{"formula": "BaMgIrAl2", "sg": "P4/mmm", "xc": "DFT-r2SCAN", "spontaneous magnetization [T]": 0.061, "degree of spin polarisation at the Fermi energy [%]": -16}
{"formula": "La5Ni2Ag", "sg": "I4/mcm", "xc": "DFT-r2SCAN", "spontaneous magnetization [T]": 0.077, "degree of spin polarisation at the Fermi energy [%]": -3}
{"formula": "Ni2RhPt", "sg": "I4/mmm", "xc": "DFT-r2SCAN", "spontaneous magnetization [T]": 0.70, "degree of spin polarisation at the Fermi energy [%]": -65}
{"formula": "La2ScSn2", "sg": "P4/mbm", "xc": "DFT-r2SCAN", "spontaneous magnetization [T]": 0.044, "degree of spin polarisation at the Fermi energy [%]": -5}
{"formula": "ZrVSe4", "sg": "C2/m", "xc": "r²SCAN+rVV10", "spontaneous magnetization [T]": 0.093, "degree of spin polarisation at the Fermi energy [%]": 50}
{"formula": "YMn6Sn6", "sg": "P6/mmm", "xc": "DFT-r2SCAN", "spontaneous magnetization [T]": 0.95, "degree of spin polarisation at the Fermi energy [%]": -39}
{"formula": "FeTi4S8", "sg": "C2/m", "xc": "DFT-r2SCAN", "spontaneous magnetization [T]": 0.12, "degree of spin polarisation at the Fermi energy [%]": -54}
{"formula": "CsHgF5", "sg": "Imma", "xc": "DFT-r2SCAN", "spontaneous magnetization [T]": 0.015, "degree of spin polarisation at the Fermi energy [%]": 2}
{"formula": "Sc4FeCo", "sg": "P4/mmm", "xc": "DFT-r2SCAN", "spontaneous magnetization [T]": 0.18, "degree of spin polarisation at the Fermi energy [%]": 25}
{"formula": "Gd3YC2Te2", "sg": "P3m1", "xc": "DFT-r2SCAN", "spontaneous magnetization [T]": 0.45, "degree of spin polarisation at the Fermi energy [%]": 22}
{"formula": "Ba2SrPd9", "sg": "R-3m", "xc": "DFT-r2SCAN", "spontaneous magnetization [T]": 0.033, "degree of spin polarisation at the Fermi energy [%]": -18}
{"formula": "Rh2FeAl", "sg": "Fm-3m", "xc": "DFT-r2SCAN", "spontaneous magnetization [T]": 0.99, "degree of spin polarisation at the Fermi energy [%]": -77}
{"formula": "ScZrAu2", "sg": "P4/mmm", "xc": "DFT-r2SCAN", "spontaneous magnetization [T]": 0.12, "degree of spin polarisation at the Fermi energy [%]": 16}
{"formula": "perovskite CuSeO3", "sg": "Pnma", "xc": "DFT-r2SCAN", "spontaneous magnetization [T]": 0.20, "experiment": "saturation moment per atom = 0.14 μB (powder, magnetometry)"}
{"formula": "SrRuO3", "sg": "R-3c", "xc": "DFT-r2SCAN", "spontaneous magnetization [T]": 0.38, "degree of spin polarisation at the Fermi energy [%]": -100, "experiment": "SrRuO3 (Pnma): saturation magnetisation = 0.2 T"}
{"formula": "FeNF2", "sg": "C2/m", "xc": "r²SCAN+U+rVV10", "spontaneous magnetization [T]": 0.73}